[vdW-DF3-opt2] ClFH8N2 (space group No. 216): formation energy = -0.76 eV atom⁻¹
[PBEsol] anticotunnite Mg2Si, Sn-for-Si substitution, 1 in 16: substitution energy = -0.08 eV
[PBEsol] orthorhombic SrSnO3 (space group Pnma), In substituting for Sn, 25% In (remark: doubtful: the moment doesn't fit the electron count, so bands are partly filled on this k-mesh): theoretical largest gap near EF = 2.185 eV, theoretical occupied-unoccupied gap = 0.000 eV; vs expt.: undoped SrSnO3 (Pnma): optical gap 4.1 eV (roughly, an indirect gap, at an unstated temperature)
[PBEsol] CaPt4Sn2Y (space group No. 187), (11-20) face, 9.0 Å film: surface energy σ = 1.23 J m-2
[PBEsol] Se2Te, freestanding sheet: ionization potential (IP) = 5.54 eV
[PBEsol] CTaTi (space group No. 156), (11-20) face, 6.1 Å film: theoretical bandgap energy = 0.00 eV
[r2SCAN+rVV10] BRh4Sc2Zn2 (space group No. 139): density of electronic states g(E) within roughly 0.4 eV on either side of the Fermi level = 0.341 states/eV per atom
[r2SCAN] Nb4Pd4Si3Ge (space group Pm): formation energy = -0.67 eV atom⁻¹
[rVV10] Pd3Nb6S17Br (space group Cm): density of electronic states g(E) within roughly 0.4 eV on either side of the Fermi level = 0.199 states/eV per atom
[SG4] B2IrLaRu (space group No. 119), (100) face, 3.9 Å film: surface energy σ = 2.31 J m-2
[r2SCAN-L] rock salt NSc: cell volume per atom = 11.4 Å³ per atom; vs expt.: volume 11.46 Å³/atom (diffraction)
[PBEsol] Ag2HgGeS4 (space group I-42m), P substituting for S, 1 in 16: substitution energy = 1.09 eV
[HSE06] Cs5CuBi2 (space group R-3m): electron band mass = 0.17 m0
[SCAN+rVV10] CeCs2I6 (space group No. 225), (111) face, 20.3 Å film: theoretical bandgap energy = 0.93 eV
[HSE06] Ti8C5 (space group R-3m), Ir substituting for Ti (3-fold site), 1 in 16: density of electronic states g(E) within roughly 0.4 eV on either side of the Fermi level = 0.373 states/eV per atom
[vdW-DF] Ca4Ir (space group No. 141), (001) face, 6.1 Å film: theoretical bandgap energy = 0.00 eV
[vdW-DF3-opt1] Hf3S2Se3Te (space group No. 8), freestanding sheet, 1 layer (remark: doubtful: it includes the strain energy of another functional's geometry): formation energy = -1.32 eV atom⁻¹
[r2SCAN+SOC] Ru6TaTi (space group No. 123), neutral C interstitial, 32-atom cell, from the pure elements: formation energy E_f = -0.86 eV
[r2SCAN+D3(BJ)-ATM+SOC] Ca2Rh (space group No. 225): cell volume per atom = 26.7 Å³ per atom
[PBEsol] Mn4RuTi5 (space group No. 123): density of electronic states g(E) within roughly 0.4 eV on either side of the Fermi level = 0.991 states/eV per atom, spin polarisation in the vicinity of the Fermi level = -33.43 %, largest atomic spin magnetic moment = 0.921 μB
[r2SCAN] AlRh5Ti4 (space group No. 123), (110) face, 8.2 Å film: theoretical bandgap energy = 0.00 eV
[r2SCAN] CoFe2Ni3 (space group No. 65): formation energy = -0.11 eV atom⁻¹
[SG4] InPd7 (space group No. 139): theoretical bandgap energy = 0.00 eV
[r2SCAN] Sn2SrTe3 (space group No. 12), P-for-Te substitution (site 1 of 2), 1 in 15: substitution energy = 1.46 eV